K6Na2MnW6O24·12H2O (R-3m): calculated and measured properties

Volume: calculated: r2SCAN+U 11.96 Å³/atom; r2SCAN+U+rVV10 11.71 Å³/atom | measured: 11.97 Å³/atom (diffraction)